PBEsol gives CoSc6Te2 (space group P-62m, #189) an E_f of -0.71 eV atom⁻¹.
PBEsol predicts that NiAgK2F6 (space group Fm-3m, #225) has a magnetic moment per atom of 0.10 μ_B/atom.
PBEsol gives TiHfScNaO6 (space group F-43m, #216) an E_f of -2.74 eV atom⁻¹.
PBE predicts that Ge3Si3N8 (space group Imm2, #44) (+2.25% uniaxial deformation along [100]) has an electron effective mass m* of 0.38 m₀.
LDA predicts that ReTe2 (space group P-3m1, #164) (remark: doubtful: it includes the strain energy of another functional's geometry) has an energy relative to the 2H phase of 130.3 meV atom⁻¹.
PBEsol predicts that SnPb7S4Se4 (space group Cmmm, #65) ((100) biaxial strain, ε = -1.5%) has a volume of 26.3 A^3/atom.
r²SCAN+D3(BJ) gives GeC (space group P63/mmc) (started as P63/mmc) an E_f of 0.82 eV atom⁻¹.
PBE predicts that Ti2SrSnO6 (space group Amm2, #38) has a volume of 12.8 A^3/atom.
r2SCAN gives LiCdF3 (space group Pm-3m) (remark: without LO-TO splitting) a top zone-centre optical mode of 618 cm-1.
PBEsol predicts that MgNaHBr2 (space group Pmmm, #47) has a calculated Eg (direct) of 3.833 eV.
Measurements on Pt (Fm-3m) find a volume of 15.09 Å³/atom (diffraction). r2SCAN predicts that face-centered cubic Pt has a volume of 15.3 A^3/atom.
HSE06@PBE predicts that Cs2TlGaBr3F3 (space group R3m) (on the lattice of Cs2TlGaCl3F3) has a calculated Eg (direct) of 2.069 eV.
PBE+D3(BJ) gives HfSSe (space group P3m1, #156) (+3% uniaxial deformation along [0001]) a strain energy of 2.193 meV atom⁻¹ and an axial stress under uniaxial loading (tensile positive) of 1.038 GPa.
r2SCAN gives MoCo2Si (space group Fm-3m) (on the lattice of CrCo2Si) a magnetic moment per atom of 0.97 μ_B/atom.
AM05 gives GeSi2 (space group Imm2, #44) (at 2 gigapascals) a softest optical mode frequency at q = 0 (negative if unstable) of 96.48 cm-1.
When WN (P-6m2) is measured, a = 2.893, c = 2.826 Å (hexagonal, WC type (Bh), possibly oxygen-containing) and the density is 15940 kg/m³ (hexagonal). PBEsol predicts that delta-WN has an a-axis lattice constant of 2.845 Å, a c of 2.882 Å, a density of 16.27 g/cc, an average nearest-neighbor distance of 2.185 Å, a minimum distance from N to its nearest neighbors of 2.185 Å and a maximum distance from N to its first-shell neighbors of 2.185 Å.